We ran DFT-PBE on Ba4OBr6 (P63mc) (-1.5% uniaxial strain along [0001]) and found that its mean ε_trans is 0.420 %.
When SnGe7S2Se6 (Pm) (-1.6% biaxial strain in the (001) plane) is calculated with rev-vdW-DF2, the directional harmonic mean hole mass ⟨1/mh*⟩⁻¹ is 0.449 m_e, the strain energy is 3.959 meV per atom and the half-trace of the in-plane stress tensor (compression negative) is -1.670 GPa.
We ran PBE+U on Mn4O3F5 (Imm2) and found that its volume per atom is 12.1 Å^3/atom.
We ran PBE+D3(BJ) on SbSI (Pnma) (+3% shear strain between [010] and [100]) and found that its me* is 0.33 m_e.
When RePdAgIn (F-43m) (at 4 GPa) is calculated with DFT-PBEsol, the magnetization M is 0.51 Bohr magnetons per atom.
We ran DFT (LDA) on Ga3Li (Pm-3m) and found that its softest optical mode frequency at q = 0 (negative if unstable) is 94.31 cm^-1.
We ran LAK on a 2D sheet of InSbSeTe2 and found that its formation energy is -0.25 eV/atom.
We ran DFT-PBE on In2GaAl2P5 (Cm) (-2% biaxial strain in the (001) plane) and found that its directional harmonic mean hole mass ⟨1/mh*⟩⁻¹ is 0.253 m_e, its strain energy is 7.442 meV per atom and its half-trace of the in-plane stress tensor (compression negative) is -2.654 GPa.
We ran DFT-PBEsol on HgZnTe2 (R3m) (+3% biaxial strain in the (0001) plane, other dimensions held) (remark: without LO-TO splitting) and found that its highest-frequency Γ mode without LO–TO splitting is 163 cm^-1.
When WMoO6 (Pm) is calculated with rVV10 (remark: doubtful), the directional harmonic mean hole mass ⟨1/mh*⟩⁻¹ is 1.779 m_e.
We ran DFT-PBE on orthorhombic NaTaO3 (Pnma) (-1% uniaxial strain along [001]) and found that its volume per atom is 12.1 Å^3/atom. In the lab, unstrained NaTaO3 (Pnma) shows a volume of 12.54 Å³/atom (diffraction).
We ran DFT-PBEsol on Si5GeN8 (Pm) (-2.4% biaxial strain in the (100) plane, other dimensions held) and found that its directional harmonic mean hole mass ⟨1/mh*⟩⁻¹ is 1.094 m_e, its strain energy is 23.11 meV per atom and its half-trace of the in-plane stress tensor (compression negative) is -14.79 GPa.